Computed values

Q: What does HSE06 give for Mg4La2IrRh(010) in Amm2, No. 38 (10.4 Å thin film)?
A: The work function is 3.09 eV.

Task: estimate the HSE06 result for Pd5Zn4Al(110) in P4/mmm, No. 123 (4.4 Å thin film) (remark: doubtful).
Answer: work function 4.48 eV

Q: What does HSE06 give for Fe3Co2Pt(10-10) in P-3m1, No. 164 (7.0 Å thin film)?
A: The work function is 4.12 eV.

Q: What does PBEsol give for Mg5Pt6In(001) in Immm, No. 71 (6.3 Å thin film)?
A: The work function is 4.33 eV.

Task: estimate the rVV10 result for a freestanding sheet of AgCuS6 in C2/m, No. 12 (1L).
Answer: work function 5.23 eV

Task: estimate the PBEsol result for RhZnSb(110) in F-43m, No. 216 (8.6 Å thin film).
Answer: work function 4.61 eV

Task: estimate the HISS result for CaZr5N6(010) in C2/m, No. 12 (14.6 Å thin film).
Answer: work function 2.52 eV

Task: estimate the PBEsol result for PdCoO2 delafossite(11-20) (5.6 Å thin film).
Answer: work function 4.72 eV
In experiments on PdCoO2 (R-3m), the work function is 7.8 eV (single crystal, (0001) face, scanning tunnelling microscopy).

Task: estimate the SG4 result for the (100) surface of W3CrB4 in Imm2 (7.7 Å film).
Answer: work function 4.58 eV

Task: estimate the LDA result for CaZnPb(11-20) in P6_3mc, No. 186 (11.8 Å thin film).
Answer: work function 3.88 eV

Q: What does BEEF-vdW give for the (001) surface of Ti2Ni3 in Cmcm (8.5 Å film)?
A: The work function is 4.40 eV.

Q: What does optB88-vdW give for CaPt2AlSi(100) in P4/nmm, No. 129 (8.3 Å thin film)?
A: The work function is 4.06 eV.

Q: What does r²SCAN+SOC give for the (110) surface of Hf2Zn2Ga in Cmmm (4.0 Å film)?
A: The work function is 4.16 eV.

Q: What does r2SCAN give for Ca3PtAl3Sn2(10-10) in P-62m, No. 189 (18.8 Å thin film)?
A: The work function is 3.33 eV.

Q: What does r2SCAN give for a (110)-cut slab of MgRuGa (thickness ~14 Å, Al replacing the outermost Ga atoms)?
A: The work function is 4.29 eV.

Q: What does r2SCAN give for Cu6Zn5Al(010) in Cmmm, No. 65 (6.3 Å thin film)?
A: The work function is 4.73 eV.

Q: What does rVV10 give for a sheet of Mo2SeTe3 in Pm (1 layer) (remark: doubtful)?
A: The work function is 4.55 eV.

Q: What does r2SCAN give for La3Pt2NiZnSn2(010) in Amm2, No. 38 (6.5 Å thin film)?
A: The work function is 2.38 eV.

Q: What does mBEEF give for a freestanding sheet of Nb3Se2?
A: The work function is 4.26 eV.

Task: estimate the rMS-RPBEl result for CaMg5Ag2(100) in Immm, No. 71 (7.2 Å thin film).
Answer: work function 3.27 eV

Q: What does HSE12s give for Ti4CrGe3(101) in I4/mcm, No. 140 (8.8 Å thin film)?
A: The work function is 3.98 eV.

Task: estimate the HISS result for Au6Sn3Bi(010) in Cmc2_1, No. 36 (10.8 Å thin film).
Answer: work function 4.48 eV

Task: estimate the LDA result for a freestanding sheet of HfZrVS6 in Cm, No. 8 (2 monolayers).
Answer: work function 5.98 eV

Q: What does mBEEF give for a (10-10)-cut slab of ScAuSn (≈8-Å-thick layer, indices in the ordered crystal's lattice basis)?
A: The work function is 4.67 eV.